{"compound": "α-FeSO₄", "method": "GGA-PBE", "net spin moment [μB/atom]": 0.67}
{"compound": "Sb₃InSe₂Te₄", "system": "atomically thin sheet, in-plane uniaxial ε = +0.75%, ⊥ shortest lattice translation", "method": "GGA-PBE", "remark": "doubtful", "E_vac − E_VBM [eV]": 4.96}
{"compound": "MoReSn₂S₈", "space_group": "P3m1", "system": "ε = +2.4% along [112̄0], all other strain components zero", "method": "PBE+D3(BJ)", "average DOS within approximately ±0.4 eV of the Fermi level [states/eV per atom]": 0.215, "strain energy [meV/atom]": 5.473, "uniaxial stress (tension positive) [GPa]": 3.838}
{"compound": "ordered Mg₀.₅Cd₀.₅Te", "space_group": "R3m", "method": "GGA-PBE", "theoretical density [g/cm^3]": 4.604, "mean nearest-neighbor separation [Å]": 2.832, "cell length a [Å]": 4.646, "cell length c [Å]": 22.69, "d_min(Cd–any atom) [Å]": 2.859}
{"compound": "ferroelectric LiTaO₃", "system": "uniaxial strain ε = +1.5% along [112̄0]", "method": "GGA-PBE", "avg. transverse strain ε_T [%]": -0.277}
{"compound": "WNi", "space_group": "P4/mmm", "method": "GGA-PBEsol", "bulk modulus B_0 [GPa]": 285}
{"compound": "orthorhombic KNbO₃", "method": "GGA-PBEsol", "lowest optical-branch frequency at the BZ center (negative for an imaginary mode) [cm-1]": -55.34}
{"compound": "W2MoS3Se3", "space_group": "Cm", "system": "+1.5% biaxial strain in the (001) plane", "method": "GFN1-xTB (tight binding)", "atomic volume [A^3/atom]": 18.5}
{"compound": "HfSi₇C₈", "space_group": "P3m1", "system": "constrained to the GeSi₇C₈ lattice", "method": "GLLB-SC", "calculated direct band gap [eV]": 2.449}
{"compound": "As₂S₂Te", "space_group": "I4₁md", "method": "MACE-MPA-0 (machine-learned potential)", "atomic volume [A^3/atom]": 28.7}
{"compound": "NiMnO₃", "space_group": "R3", "method": "GGA-PBEsol", "atomic volume [A^3/atom]": 9.1}
{"compound": "ZrP₂", "space_group": "Pnma", "system": "uniaxial strain ε = -1% along [010]", "method": "GGA-PBEsol", "cell length a [Å]": 6.435, "lattice parameter b [Å]": 3.446, "cell length c [Å]": 8.748, "theoretical density [g/cm^3]": 5.245, "mean nearest-neighbor separation [Å]": 2.577, "shortest P–neighbor distance in the first coordination shell [Å]": 2.357, "observed": "ZrP2 (Pnma): a = 6.505, b = 3.517, c = 8.757 Å (diffraction, on the paper's own axes); unstrained ZrP2 (Pnma): density 5.098 g/cm³ (X-ray)"}
{"compound": "PdAu2Bi", "space_group": "P3m1", "system": "at 8 GPa", "method": "DFT-LDA", "average DOS within approximately ±0.2 eV of the Fermi level [states/eV per atom]": 0.343}
{"compound": "alpha-cristobalite SiO₂", "space_group": "P4₁2₁2", "system": "at 6 GPa", "method": "HSE06+D4", "calculated bandgap [eV]": 7.79, "observed": "SiO2 (quartz, P3121) at ambient pressure: band gap 9.0 eV (approximate)"}
{"compound": "AgCu₃O₂", "space_group": "R3̄m", "method": "r2SCAN meta-GGA", "atomic volume [A^3/atom]": 14.2}
{"compound": "ScInGa₂O₆", "space_group": "Cm", "system": "+1% equibiaxial strain in (001)", "method": "GGA-PBE", "electron effective mass [mₑ]": 0.26}